DFT results

Compound, Symmetry, expt., Theory, Lattice constant a [Å], Lattice constant b [Å], Lattice constant c [Å], Density [g/cm³], Mean distance to the nearest neighbour [Å]
demicheleite-(Br) (BiSBr), "Pnma, #62", "a = 8.155, b = 4.064, c = 9.86 Å (powder X-ray diffraction, on the paper's own axes), density = 6.83 g/cm³ (298 K, X-ray)", r²SCAN+D3(BJ), 8.242, 4.060, 9.858, 6.462, 2.747